First-principles data

- hexagonal ordered AlSe0.5S0.5 [P-6m2, No. 187]: PBE+D3 calculated smallest direct gap 2.255 eV
- WMoCu3Al3 [Pmm2], -0.8% uniaxial strain along [100]: PBE volume 14.1 Å³ per atom
- perovskite KZnF3, -1.5% strain applied along the [001] axis: r2SCAN density 4.063 g/cm³, mean distance to the nearest neighbour 2.181 Å, shortest distance from Zn to its first shell of neighbours 1.995 Å, longest distance from Zn to its first shell of neighbours 2.034 Å, mean transverse strain 0.426 % [experimental value: unstrained KZnF3 (perovskite, Pm-3m): density = 4.02 g/cm³]
- β-HgS [F-43m, No. 216]: LAK bulk modulus 53 GPa [experimental value: HgS (phase not stated): bulk modulus = 68.6 GPa]
- rhombohedral InGa2AlO6 [R3, No. 146], -4.5% strain applied along the [1-100] axis: HSE06@PBE calculated smallest direct gap 4.126 eV
- Pt3PdGeSi3 [Pm]: MACE-MPA-0 (machine-learned potential) volume 15.5 Å³ per atom
- monoclinic In6AlN7 [C2/m, No. 12]: PBE density 7.762 g/cm³, mean distance to the nearest neighbour 2.230 Å, lattice constant a 10.35 Å, lattice constant b 4.643 Å, lattice constant c 7.326 Å, β of the conventional cell 98.16 °
- orthorhombic Pb2BiNbO6 [Amm2, No. 38]: PBEsol hole mass (harmonic mean over directions) 0.620 m_e
- orthorhombic ordered Ge0.5Si0.5O2 [Cmmm, No. 65], -1.2% strain applied along the [001] axis: HSE06@PBE calculated smallest direct gap 5.179 eV
- cubic perovskite BaTiO3, +1.5% biaxial strain parallel to (110), zero out-of-plane strain: rigid-ion Morse (force field) energy relative to the unstrained cell 6.877 meV/atom, mean in-plane stress, positive in tension 5.525 GPa
- rhombohedral CdZn6Se2Te5 [R3m, No. 160]: MACE-MPA-0 (machine-learned potential) (remark: without LO-TO splitting) highest zone-center phonon frequency 211 cm⁻¹
- rhombohedral Na2Li2OS [R-3m, No. 166]: revPBE+D3(BJ) calculated smallest direct gap 2.026 eV
- HgAlO2 [R-3m], at 4 GPa: PBEsol calculated band gap 0.00 eV
- monoclinic Ta2O5 [C2/m, No. 12]: PBE lowest optical phonon at the zone centre (negative if imaginary) 100.2 cm⁻¹
- PtMoTe4 [P-6m2], +2% biaxial strain in the (0001) plane: r2SCAN density of states within about 0.2 eV of the Fermi level 0.502 states/eV per atom
- MnNiCl4 [Cmmm]: vdW-DF-C09 (remark: doubtful: the gap is so narrow that the bands may be crossed or inverted) calculated band gap 0.02 eV
- CdHg2Se2Te [Imm2]: PBE calculated band gap 0.00 eV
- monoclinic Lu2NiSi4O12 [C2/m, No. 12]: r2SCAN largest spin moment on one atom 1.730 μB
- tetragonal ordered Si1.5Ge0.5C [I-4m2, No. 119]: PBE lattice constant a 3.282 Å, lattice constant c 14.91 Å, density 3.741 g/cm³, mean distance to the nearest neighbour 2.002 Å
- trigonal PbSi7C4Ge4 [P3m1, No. 156], with the lattice vectors of SnSi7C4Ge4: PBE density of states within about 0.4 eV of the Fermi level 0.272 states/eV per atom
- trigonal Mg2CdZnO4 [P3m1, No. 156], P3m1 configuration, 10% heteroatomic pairs: PBE volume 13.3 Å³ per atom
- trigonal Li2GaAlO4 [P-3m1, No. 164]: PBEsol lowest optical phonon at the zone centre (negative if imaginary) -221.0 cm⁻¹
- monoclinic CdZn5O6 [Cm, No. 8], biaxially strained by +0.8% in the (100) plane: AM05 hole mass (harmonic mean over directions) 0.388 m_e, energy relative to the unstrained cell 0.877 meV/atom, mean in-plane stress, positive in tension 1.382 GPa
- CaMgNH [I41md]: LDA calculated band gap 1.51 eV
- LiSbSe2 [I41/amd], +0.75% biaxial strain in the (100) plane: r2SCAN lattice constant c 11.55 Å, density 5.120 g/cm³, mean distance to the nearest neighbour 2.824 Å, shortest distance from Se to its first shell of neighbours 2.824 Å, longest distance from Se to its first shell of neighbours 2.931 Å, strain normal to the (100) plane -0.171 %
- In2B3Al3N8 [Pm]: PBEsol hole mass (harmonic mean over directions) 0.734 m_e
- cubic ordered Ga0.75Al0.25N [P-43m, No. 215], -1% strain applied along the [111] axis: SevenNet-0+D3(BJ) (machine-learned potential) energy relative to the unstrained cell 1.176 meV/atom, uniaxial stress, positive in tension -3.363 GPa
- L12 AuCu3, +1% strain applied along the [001] axis: r2SCAN volume 13.1 Å³ per atom [experimental value: unstrained AuCu3 (Pm-3m): volume = 13.08 Å³/atom (diffraction)]
- monoclinic Fe3PtNi2 [C2/m, No. 12], biaxially strained by +3% in the (001) plane: PET-OMat-S (machine-learned potential) energy relative to the unstrained cell 17.23 meV/atom, mean in-plane stress, positive in tension 7.271 GPa
- tetragonal CsKY2Cd2N4 [I-42m, No. 121], biaxially strained by -1.6% in the (001) plane: r2SCAN+rVV10 hole mass (harmonic mean over directions) 1.499 m_e
- layered LiCoO2, +4.5% strain along the [0001] axis, no transverse cell relaxation: SevenNet-0 (machine-learned potential) energy relative to the unstrained cell 6.434 meV/atom, uniaxial stress, positive in tension 5.725 GPa
- HgBe3S2Se2 [Pmm2], -1% biaxial strain in the (010) plane: PBEsol mean electron effective mass 0.26 electron masses